Computed values

| crystal | symmetry | case | lab value | functional | remark | result |
|---|---|---|---|---|---|---|
| rhombohedral MoB3 | R-3m | - | - | PBEsol | - | volume 9.0 Å³/atom |
| monoclinic Pb5TeO8 | P21/c | (100) surface plane | - | r2SCAN | on (100), next to O and Pb | energy of H2's fragments side by side in r2SCAN 0.07 eV |
| tetragonal Al3Co4Fe | P4/mmm | - | - | r2SCAN | - | shear modulus 128 GPa; Young's modulus 315 GPa |
| orthorhombic InY3Se6 | Cmc21 | - | - | TASK | - | theoretical band gap 2.46 eV |
| tetragonal Zr4HfN4 | I4/m | (310) surface plane | - | r2SCAN+rVV10 | - | work function 2.76 eV |
| Sr4Ti3Nb2O15 | R-3m | - | - | r2SCAN, under hydrostatic pressure | - | bulk modulus under hydrostatic pressure 194 GPa |
| tetragonal BiGa | P4/nmm | (102) surface plane | - | r2SCAN+rVV10 | - | work function 4.14 eV |
| monoclinic TiC2O6 | P21/c | - | - | r2SCAN | - | volume 11.6 Å³/atom |
| PtCuAl4 | P4/mmm | - | - | r2SCAN with the RPA's correction | - | mean energy of a set of vacancies with the RPA's correction 1.83 eV |
| CuAu-ordered Ga2SbAs | P-4m2 | - | GaAs0.5Sb0.5 (alloy, F-43m): band gap 0.81 eV | QSGW with the vertex | - | band gap by QSGW with the vertex 0.87 eV; least direct gap by QSGW with the vertex 0.87 eV |
| hexagonal Sn3Y10Te3 | P-62m | - | - | r2SCAN | - | volume 27.9 Å³/atom |
| monoclinic TlNaO | C2/m | - | - | optB86b-vdW | - | magnetic moment 0.00 μB/atom |
| tetragonal Zr3SiO8 | I-42m | (001) surface plane | - | HSE06, as a correction to r2SCAN+rVV10 | - | ionisation energy by HSE06 8.69 eV; electron affinity by HSE06 at the most stable face 3.03 eV |
| tetragonal TlCs4Br6 | P4/mnc | - | - | HSE06 | - | theoretical band gap 0.55 eV |
| orthorhombic Au2Pd3Ba | Cmmm | (201) surface plane | - | r2SCAN | - | work function 3.97 eV |
| hexagonal Zr5Sb3O | P63/mcm | - | - | r2SCAN | - | density 7.87 g/cm³; energy above competing phases 83 meV/atom; cohesive energy 5.55 eV/atom; states at Fermi level 0.41 per eV per atom |
| 3C-SiC | F-43m | Be_Si center | - | r2SCAN, against HSE06's band edges | - | peak of the defect's emission 1.14 eV; defect's classical barrier to capture 1.10 eV |
| CuAl2-type FeZr2 | - | - | - | r2SCAN | - | largest atomic moment 2.26 μB; magnetisation 0.32 T; size of the spin polarisation at Fermi level 29 %; lead of parallel spins over the best other order 16 meV per magnetic atom |
| tetragonal CdTl2SiTe4 | I-42m | (110) surface plane | - | r2SCAN+rVV10 | - | ionization potential 4.58 eV |
| perovskite HfCaO3 | - | - | - | r2SCAN's harmonic phonons | - | zero-point shift of the gap at a fixed lattice, with r2SCAN's phonons -465 meV; shift of the gap at 300 K at a fixed lattice, with r2SCAN's phonons -546 meV |
| Ni16Mn6Si7 G-phase | - | - | Young's modulus 220 GPa (polycrystal, Berkovich nanoindentation) | r2SCAN | - | shear modulus 93 GPa; Young's modulus 238 GPa |
| orthorhombic InBa2 | Pnma | - | - | r2SCAN | the magnetic order is undecided | largest atomic moment 0.14 μB; magnetisation 0.04 T; size of the spin polarisation at Fermi level 18 % |
| monoclinic HgAg2SiTe2Se2 | C2 | Sb_Te center | - | the study of a defect (r2SCAN+rVV10, against HSE06's band edges) | - | defect's formation energy in mid-gap, under the growth that favours it 0.71 eV |
| orthorhombic Sn2Pd5 | Ibam | (120) surface plane | - | r2SCAN | - | work function 4.69 eV |